DFT results

crystal	space group	system	method	result	experimental value
C₂MoTa	P3̄m1, #164	-	DFT-PBEsol	resistivity ρ at 300 K 37.7 μΩ·cm	-
AgCuGe2	P-3m1	-	WC	near-Fermi-level density of states (DOS, window half-width ≈ 0.2 eV) 0.355 states/eV per atom; avg. Fermi velocity v_F 9.235 10⁵ m/s	-
AlIn₂Sc	P4/mmm, #123	-	DFT-PBEsol	bulk modulus B 73 GPa	-
barium trisulfide (BaS₃)	P4̄2₁m, #113	-	PET-OMAD-S (machine-learned potential)	bulk modulus B 40 GPa	-
HfN₃Ti₂	P3̄m1, #164	-	DFT-PBEsol	near-Fermi-level density of states (DOS, window half-width ≈ 0.2 eV) 0.354 states/eV per atom; Voigt–Reuss–Hill shear modulus 186.6 GPa; aggregate Young's modulus Y (VRH) 459.4 GPa; stiffness matrix element C11 518.9 GPa; stiffness matrix element C12 138.8 GPa; stiffness matrix element C13 188.7 GPa	-
InSc₃	Pm3̄m, #221	-	DFT-PBEsol	density ρ 4.671 g cm⁻³; mean nearest-neighbour (NN) spacing 3.154 Å; lattice constant a 4.461 Å; mean Sc-site bond distance (CN = 12) 3.154 Å	a = 4.46 Å; InSc3 (hexagonal, P63/mmc): density 4.38 g/cm³
c-boron nitride	-	biaxially strained by -1.5% in the (001) plane	DFT-PBE	lowest ω_opt(Γ) (< 0 if imaginary) 1079 1/cm	-
N₃Nb₂Ta	P6̄2m, #189	-	WC	atomic volume 10.8 Å³/atom	-
zinc-blende aluminum arsenide	-	ε_[001] = +0.5%, uniaxial	DFT-PBEsol	Voigt-Reuss-Hill Poisson ratio ν_VRH 0.267; aggregate compressional wave velocity V_P 5.812 km s⁻¹; transverse elastic wave velocity in the polycrystal 3.275 km s⁻¹; θ_D from elastic constants 381.8 K	unstrained AlAs (F-43m): Poisson's ratio 0.27, longitudinal speed of sound 5.7 km/s (approximate, derived from GaAs/AlAs superlattice line frequencies with elastic model, along growth axis, Raman folded acoustic phonons); unstrained AlAs (cubic, F-43m): Debye temperature 417 K (300 K)
CaC2-type yttrium dicarbide	-	-	DFT-PBEsol	(ρλ)_ab 11.63 10⁻¹⁶ Ω m²; ρ_0λ along c 8.053 10⁻¹⁶ Ω m²	-
potassium tetrabromopalladate(II) (K₂PdBr₄)	P4/mmm, #123	ε_[001] = +2%, uniaxial	DFT (r2SCAN)	atomic volume 34.4 Å³/atom	unstrained K2PdBr4 (P4/mmm): volume 33.79 Å³/atom (diffraction)
argutite (germania)	-	-	LAK	theoretical bandgap energy 2.64 eV	band gap 4.68 eV (rutile)
NaHg2	P6/mmm	-	PET-OMAD-S (machine-learned potential)	lowest ω_opt(Γ) (< 0 if imaginary) 34.65 1/cm	-
fluorite-type lutetium dihydride	-	-	DFT-PBEsol	near-Fermi-level density of states (DOS, window half-width ≈ 0.2 eV) 0.191 states/eV per atom; avg. Fermi velocity v_F 7.207 10⁵ m/s; isotropically averaged Drude plasma energy 5.136 eV; ρ × λ (directional average) 13.72 10⁻¹⁶ Ω m²	-
ordered Zr₀.₇₅Hf₀.₂₅N	Cmmm, #65	-	DFT-PBEsol	atomic volume 11.7 Å³/atom	-
Cu	Fm-3m	at 4.5 GPa	DFT (r2SCAN)	electron-phonon mass enhancement parameter λ 0.118; electron mean free path at room temperature 42.23 nm	Cu (Fm-3m) at ambient pressure: electron–phonon coupling constant 0.13 (average over Fermi surface)